Computed values

| Crystal | Space group | System | Theory | Remark | Result | measured |
|---|---|---|---|---|---|---|
| hexagonal NiSe | P63/mmc | - | DFT-PBE | - | density of states within about 0.2 eV of the Fermi level 0.664 states/eV per atom; Drude plasma energy (mean over directions) 5.159 eV; Drude plasma energy (along c) 6.096 eV; resistivity times mean free path, ρλ (mean over directions) 8.537 10⁻¹⁶ Ω m²; resistivity times mean free path, ρλ (along c) 5.932 10⁻¹⁶ Ω m² | - |
| Cs2CuNbSe4 | Fddd | uniaxially strained by +3% along [001] | DFT-PBE | - | computed smallest direct gap 2.060 eV | - |
| NbCoAl | Amm2 | +0.5% uniaxial strain along [010] | PET-OMat-S (machine-learned potential) | - | energy relative to the unstrained cell 0.259 meV/atom; uniaxial stress, positive in tension 1.228 GPa | - |
| Cs4BaNi3F12 | R-3m | - | PBE+U | - | volume 19.2 Å³/atom | - |
| 2H-SiC | P63mc | - | PET-OMat-S (machine-learned potential) | - | volume 10.5 Å³/atom | volume 10.34 Å³/atom (diffraction) |
| ordered Zr0.75Ti0.25O2 | P-4m2 | - | PW91 | - | computed band gap 2.33 eV | - |
| PtCoNi6 | P4/mmm | - | DFT-PBE | - | density of states within about 0.2 eV of the Fermi level 1.404 states/eV per atom; spin polarisation near the Fermi level -72.03 %; largest spin moment on one atom 1.798 μB | - |
| Mg2AsTe2 | P63/mmc | - | optB88-vdW | - | computed band gap 0.00 eV | - |
| Ba3HfTi2O9 | Amm2 | - | DFT-PBEsol | doubtful: it includes the strain energy of another functional's geometry | formation energy -3.31 eV/atom | - |
| Y2Zn2MnO7 | P-421m | - | DFT-r2SCAN | - | net magnetic moment 0.25 μB/atom | - |
| ordered W0.5Mo0.5N | P-3m1 | biaxial ε_∥ = -2%, (0001) plane | PET-OMat-S (machine-learned potential) | - | volume 9.8 Å³/atom | - |
| ordered Cd0.2Hg0.2Zn0.6S | R3m | biaxial ε_∥ = -1.6%, (0001) plane | DFT-r2SCAN | - | lattice constant a 3.869 Å; lattice constant c 49.62 Å; density 5.183 g/cm³; mean distance to the nearest neighbour 2.377 Å; shortest distance from Cd to its first shell of neighbours 2.490 Å; longest distance from Cd to its first shell of neighbours 2.506 Å | - |
| L12 Pt3Ga | - | using the Pt3Al cell parameters | DFT-PBE | - | density of states within about 0.2 eV of the Fermi level 0.636 states/eV per atom; mean Fermi velocity 3.441 10⁵ m/s | - |
| TaRuNiCo | Pmmm | - | LDA (VWN) | - | density of states within about 0.2 eV of the Fermi level 0.997 states/eV per atom; mean Fermi velocity 2.760 10⁵ m/s; spin polarisation near the Fermi level 1.64 %; largest spin moment on one atom 0.486 μB | - |
| LiC | Immm | (001)-plane biaxial strain: +2%, cell clamped out of plane | GLLB-SC | doubtful | hole mass (harmonic mean over directions) 2.294 m_e | - |
| Ba2CaTi3O9 | Cmm2 | - | MACE-MPA-0 (machine-learned potential) | - | shear modulus (Hill average) 46.49 GPa; Young's modulus (Hill average) 116.7 GPa; Poisson's ratio (Hill average) 0.256; longitudinal speed of sound in a polycrystal 5.279 km/s; transverse speed of sound in a polycrystal 3.025 km/s; elastic Debye temperature 424.1 K | - |
| PbGa4 | P4/nbm | - | DFT-PBEsol | - | volume 21.4 Å³/atom | - |
| R8 Si | R-3 | +1% biaxial strain in the (0001) plane, other dimensions held | SCC-DFTB (tight binding) | - | computed band gap 0.64 eV | unstrained Si (Fd-3m): band gap 1.11 eV (300 K) |
| AuSn8Sb | C222 | - | DFT-PBE | - | volume 28.3 Å³/atom | - |
| RbAu2Br3 | Cmcm | - | DFT-PBE | - | volume 34.3 Å³/atom | - |
| Na4SiCO6 | C2 | at 8 gigapascals | HSEsol | - | computed band gap 5.07 eV | - |
| Mo4S5Se3 | Cm | -1.2% biaxial strain in the (100) plane | PET-MAD-S 1.6+D3(BJ) (machine-learned potential) | - | energy relative to the unstrained cell 4.565 meV/atom; mean in-plane stress, positive in tension -3.267 GPa | - |
| CoCuInSb | Pmn21 | biaxial ε_∥ = +2.4%, (001) plane | PET-OMat-S (machine-learned potential) | - | volume 18.5 Å³/atom | - |
| litharge-type tin monoxide | - | biaxial ε_∥ = +2%, (001) plane | rVV10 | - | lattice constant a 3.968 Å; lattice constant c 4.851 Å; density 5.857 g/cm³; mean distance to the nearest neighbour 2.287 Å; shortest distance from O to its first shell of neighbours 2.287 Å; longest distance from O to its first shell of neighbours 2.287 Å | unstrained SnO (P4/nmm): density 6.45 g/cm³ (given as specific gravity); unstrained SnO (tetragonal, P4/nmm): a = 3.802, c = 4.836 Å |
| Sr2HfRuO6 | I4/m | - | DFT-PBEsol | - | formation energy -2.69 eV/atom | - |
| CdZn5S3Se3 | Cm | biaxial ε_∥ = -1.5%, (001) plane | DFT-PBE | - | hole mass (harmonic mean over directions) 0.343 m_e | - |
| ilmenite-type MgGeO3 | R-3 | - | MACE-MPA-0 (machine-learned potential) | - | formation energy -2.29 eV/atom | MgGeO3 (phase not stated): formation enthalpy -1208.3 kJ/mol (298 K) |
| ZrNbIr2 | Amm2 | - | DFT-r2SCAN | - | density 13.61 g/cm³; mean distance to the nearest neighbour 2.688 Å; lattice constant a 4.388 Å; lattice constant b 3.093 Å; lattice constant c 10.22 Å; mean distance from the Ir site to its 9 nearest neighbours 2.797 Å | - |
| ZrPtS4 | P2/m | uniaxially strained by +3% along [010] | PBE+D3(BJ) | - | volume 19.8 Å³/atom | - |
| ordered Sc0.5In0.25Al0.25N | Cmmm | uniaxially strained by -2% along [100] | DFT-PBE | - | computed band gap 0.89 eV | - |
| titanium dioxide (TiO2) | P3121 | uniaxially strained by +1% along [0001] | DFT (LDA) | - | mean electron effective mass 1.16 m_e | unstrained TiO2 (anatase, I41/amd): electron mass 1 m_e (approximate) |
| WCu | Pm-3m | - | EAM (force field) | doubtful: the cell is unstable against strain in DFT | shear modulus (Hill average) 102.9 GPa; Young's modulus (Hill average) 272.3 GPa; elastic constant C11 348.1 GPa; elastic constant C12 211.5 GPa; elastic constant C44 135.5 GPa; Poisson's ratio (Hill average) 0.323 | - |